Computed values

In experiments on Fe (Im-3m), the C12 is 134.7 GPa (bcc, single crystal, 298 K), the C44 is 112 GPa (bcc, extrapolated to 0 K), the ordered moment is 2.175 μB (α, for Fe, 300 K, spin moment), the Poisson's ratio is 0.288 (bcc, polycrystal), the longitudinal speed of sound is 5.94 km/s (polycrystal) and the transverse speed of sound is 3200 m/s. bcc iron was studied in r2SCAN meta-GGA, where its C12 equals 162.7 GPa, its C44 equals 100.9 GPa, its maximum spin magnetic moment on a single atom equals 2.735 μ_B, its Poisson's ratio (Hill) equals 0.343, its polycrystalline longitudinal sound velocity equals 5.874 km s⁻¹ and its shear sound speed (polycrystalline) equals 2.874 km s⁻¹.